When tetragonal FeCo2Al3 (P4/mmm, tetragonal) is calculated with HISS, the density of states within about 0.4 eV of the Fermi level is 0.158 states/eV per atom, the spin polarisation near the Fermi level is -20.21 % and the largest spin moment on one atom is 0.605 μB.

We ran MACE-MPA-0 (machine-learned potential) on tetragonal Pb4CdS5 (I4/mmm, tetragonal) and found that its shear modulus (Hill average) is 20.40 GPa, its Young's modulus (Hill average) is 52.31 GPa, its elastic constant C11 is 71.49 GPa, its elastic constant C12 is 39.39 GPa, its elastic constant C13 is 12.69 GPa and its elastic constant C33 is 88.16 GPa.

We ran GFN1-xTB (tight binding) on Ga3Al5PAs7 (Pm) (+1.6% uniaxial strain along [001]) and found that its energy relative to the unstrained cell is 1.659 meV/atom and its uniaxial stress, positive in tension is 1.479 GPa.

When monoclinic C10H4N4S4 (P21/c, monoclinic) is calculated with PET-MAD-S 1.6+D3(BJ) (machine-learned potential), the lowest optical phonon at the zone centre (negative if imaginary) is 35.40 cm⁻¹.

We ran PBEsol+DMFT on tetragonal CuMoFe2Pt4 (P4/mmm, tetragonal) and found that its computed band gap is 0.00 eV.

In the lab, ZrS3 (P21/m) at ambient pressure shows a hole mass of 0.87 m_e (along b, nano-ARPES). When orthorhombic ZrS3 (Cmcm, orthorhombic) (P = 1.5 GPa) is calculated with optB86b-vdW, the hole mass (harmonic mean over directions) is 1.182 m_e.

We ran r2SCAN meta-GGA on monoclinic K2H2Te (C2/c, monoclinic) (remark: doubtful) and found that its hole mass (harmonic mean over directions) is 4.312 m_e.

When Ca3LaNP2 (Immm) is calculated with r2SCAN meta-GGA, the formation energy is -1.36 eV/atom.